spinel copper cobalt sulfide; r2SCAN; atomic volume: 15 Å3/atom [measured: volume = 15.14 Å³/atom (diffraction)]
strontium disilicide [P6_3mc, hexagonal]; r²SCAN+rVV10; atomic volume: 26 Å3/atom [measured: SrSi2 (P4132): volume = 23.26 Å³/atom (diffraction)]
PtSmGeBr7 [Cmcm, orthorhombic]; r²SCAN+rVV10 (remark: 4f moments left out); net spin moment: 0.0 Bohr magnetons per atom
trisodium niobate [I-43m, cubic]; r2SCAN; compression modulus: 72 GPa